First-principles data

Nb2SiC (space group P6_3/mmc) / PBEsol+DMFT / maximum dynamically screened moment of a d shell in the paramagnetic state: 0.000 μB / largest instantaneous d-shell magnetic moment: 1.686 μB / quasiparticle mass enhancement 1/Z: 1.058
LaScAl2O6 (space group P4/mmm), superlattice with 2/2 periodicity / DFT-PBEsol / formation enthalpy: -3.2 eV/atom
NaCuMnTeSe (space group P3m1), superlattice with 1/1 periodicity / SCAN / magnetic moment per atom: 1.0 μB/atom
Fe3Si (space group Pm-3n) / hybrid DFT (HSE06) (remark: doubtful) / V/N: 12 Å3/atom; vs experiment: Fe3Si (Fm-3m): volume = 11.34 Å³/atom (diffraction)